PbMoO4 (space group #13) | r2SCAN meta-GGA | density: 6.69 g cm⁻³ | energy relative to competing phases: 68 meV atom⁻¹ | cohesive energy per atom: 5.21 eV per atom; vs experiment: PbMoO4 (tetragonal, I41/a): density 6.7 g/cm³ (298 K)
Li4O (space group #59) | r2SCAN meta-GGA | net magnetic moment μ: 0.00 μ_B/atom
ScIn3Se6 (space group C2/m) | r2SCAN+rVV10 | density: 5.67 g cm⁻³ | energy relative to competing phases: 42 meV atom⁻¹ | cohesive energy per atom: 3.79 eV per atom
LaTcO2N (space group #33) | HSE06 hybrid DFT | net magnetic moment μ: 0.00 μ_B/atom
NiAs-type RhBi (space group P63/mmc) | r2SCAN meta-GGA | volume per atom: 21.0 A^3/atom; vs experiment: volume 20.55 Å³/atom (diffraction)
CsCl-type AuZn | r2SCAN meta-GGA | compression modulus: 137 GPa; vs experiment: bulk modulus 131.5 GPa (single crystal, from measured elastic constants)
Sr2CoPdO4 (space group Pm) | r2SCAN+U | net magnetic moment μ: 0.00 μ_B/atom
Na4HgNiO3 (space group #123) | r2SCAN meta-GGA | largest atom-resolved magnetic moment: 1.37 μ_B | Js: 0.00 T | E(lowest non-FM order) − E(FM): -9 meV per magnetic atom
Hf2Ti3Fe8Sb3 (space group Pm-3m) | r2SCAN meta-GGA | volume per atom: 14.4 A^3/atom
Zn7FeScO10 (space group #6) | r2SCAN+U | density: 5.36 g cm⁻³ | energy relative to competing phases: 8 meV atom⁻¹
Mo4B (space group Pmmn) | r2SCAN meta-GGA | density: 9.71 g cm⁻³ | energy relative to competing phases: 8 meV atom⁻¹ | cohesive energy per atom: 5.94 eV per atom | DOS at EF: 0.49 per eV per atom
Gd2SnO5 (space group P212121) | r2SCAN+rVV10 | density: 7.91 g cm⁻³ | energy relative to competing phases: 71 meV atom⁻¹ | cohesive energy per atom: 6.37 eV per atom
BiCuInSe4 (space group #194) | r2SCAN+rVV10 | net magnetic moment μ: 0.00 μ_B/atom
RbLiSe (space group #129) | r2SCAN meta-GGA | net magnetic moment μ: 0.00 μ_B/atom
Cu6ZnO4 (space group #23) | r2SCAN+U+rVV10 | enthalpy of formation: -0.72 eV per atom
SrFeAlTiN2 (space group #11), (0 1 1) slab | DFT (PBEsol) (remark: perhaps lowered by a distortion) | surface energy σ: 1.36 J/m^2
NiPd2 (space group #164) | r2SCAN+rVV10 | energy relative to competing phases: 8 meV atom⁻¹ | DOS at EF: 0.54 per eV per atom
FeRu4Al3 (space group #123) | DFT-LDA | spin-spiral wave vector magnitude q from the generalized Bloch theorem: 0 ° per nm
ZnRuF7 (space group #15) | r2SCAN+rVV10 | enthalpy of formation: -2.14 eV per atom
Mn4Rh2PdPt (space group I4/mmm) | r2SCAN meta-GGA | net magnetic moment μ: 0.00 μ_B/atom
RbAcTe2 (space group #225) | r2SCAN+rVV10 | net magnetic moment μ: 0.00 μ_B/atom
cotunnite-type CaF2 | r2SCAN meta-GGA | density: 3.52 g cm⁻³ | energy relative to competing phases: 35 meV atom⁻¹ | cohesive energy per atom: 5.49 eV per atom; vs experiment: CaF2 (CaF2 type, Fm-3m): density 3.18 g/cm³; CaF2 (Fm-3m): cohesive energy 5.36 eV per atom (heats of formation)
MgCoSb6 (space group #12) | r2SCAN+rVV10 | density: 6.35 g cm⁻³ | energy relative to competing phases: 136 meV atom⁻¹ | cohesive energy per atom: 2.99 eV per atom | DOS at EF: 0.37 per eV per atom
Cu2CdSiSeS3 (space group #8) | r2SCAN meta-GGA | modulus of elasticity in shear: 30 GPa | elastic modulus (E): 79 GPa